Q: What does HSE06@PBE give for CdSnO3 (C2/m)?
A: The computed E_gap is 2.04 eV.
When CdSnO3 (Pnma) is measured, the optical gap is 3.0 eV (at an unstated temperature).

Task: estimate the PBEsol result for ordered RbAgSi0.5Ge0.5O3 (C2) (remark: without LO-TO splitting).
Answer: highest-frequency Γ mode without LO–TO splitting 993 1/cm

Q: What does r2SCAN give for Gd2SeP (R-3m) (under biaxial strain of +0.5% in the (0001) plane)?
A: The magnetization M is 0.00 Bohr magnetons per atom.

Task: estimate the SCAN result for CdCoO2 (Pmmm) (at 4.5 GPa).
Answer: highest spin moment of any atom 2.662 Bohr magnetons

Task: estimate the PET-OMat-S (machine-learned potential) result for CeRhCd2In3 (P-4m2) (remark: without LO-TO splitting).
Answer: highest-frequency Γ mode without LO–TO splitting 180 1/cm

Task: estimate the MACE-MPA-0 (machine-learned potential) result for L10 NiFe (under biaxial strain of +2.4% in the (001) plane).
Answer: E_strained − E_unstrained 10.15 meV per atom and average of the two in-plane principal stresses (tension taken as positive) 5.424 GPa

Task: estimate the PBE result for SiC (R3m).
Answer: density 3.047 g/cm3, average nearest-neighbour interatomic distance 1.828 Å, unit cell dimension a 2.881 Å, lattice constant c 36.47 Å and average C-site bond length (4 nearest neighbors) 1.764 Å
In experiments on SiC (mixed 4H and 6H, P63mc), the density is 3.21 g/cm³ (ceramic, sintered with 1.5 wt% C added, about 0.6 wt% O in powder).

Task: estimate the PBEsol result for Al4As3Sb (Cm).
Answer: K0 66 GPa

Task: estimate the PBE result for Sn2CSi (R3m) (-0.5% biaxial strain in the (0001) plane).
Answer: average DOS within approximately ±0.2 eV of the Fermi level 0.214 states/eV per atom, average vF 3.805 10⁵ m/s, E_strained − E_unstrained 0.641 meV per atom and average of the two in-plane principal stresses (tension taken as positive) -0.732 GPa

Q: What does PBEsol give for Co3S4 (Fd-3m) (+1.5% uniaxial strain along [001])?
A: The average volume per atom is 13.7 Å3/atom.
In the lab, unstrained Co3S4 (Fd-3m) shows a volume of 14.91 Å³/atom (diffraction).

Q: What does rev-vdW-DF2 give for H2SeO3 (P1) (at 2 GPa)?
A: The me* is 1.03 m_e.

Q: What does SevenNet-l3i5+D3(BJ) (machine-learned potential) give for a two-dimensional crystal of ordered GaTe0.5Se0.5 (remark: without LO-TO splitting)?
A: The highest-frequency Γ mode without LO–TO splitting is 261 1/cm.